DFT results

| Formula | Space group | Method | Volume [Å³/atom] | lab value |
|---|---|---|---|---|
| manganic phosphate | Pnma, No. 62 | r2SCAN+U | 12 | - |
| manganese monouranate | Imma, No. 74 | r2SCAN+U | 13 | volume 13.06 Å³/atom (diffraction) |
| TlGe3SbTe5 | R3m, No. 160 | r2SCAN+rVV10 | 29 | - |
| Ca4Mo3O10 | I4/mmm | DFT (r2SCAN) | 13 | - |